According to SevenNet-0+D3(BJ) (machine-learned potential), aluminium monoxycarbide in #187 has an average volume per atom of 10.4 Å3/atom.
According to PET-OMAD-S (machine-learned potential), ordered HfGa$_{0.5}$Al$_{0.5}$ in #65 has an average volume per atom of 18.1 Å3/atom.
In experiments on TaSe2 (P63/mmc), the volume is 21.67 Å³/atom (diffraction). At the r²SCAN+rVV10 level, 1T-tantalum(IV) selenide shows an average volume per atom of 22.2 Å3/atom.
According to MACE-MPA-0 (machine-learned potential), Au$_{4}$BeO$_{6}$ in #166 has an average volume per atom of 15.1 Å3/atom.